Measurements on VN (Fm-3m) find a volume of 8.77 Å³/atom (diffraction). Within DFT-PBEsol, rock salt vanadium mononitride is found to have a volume of 8.5 Å³ per atom.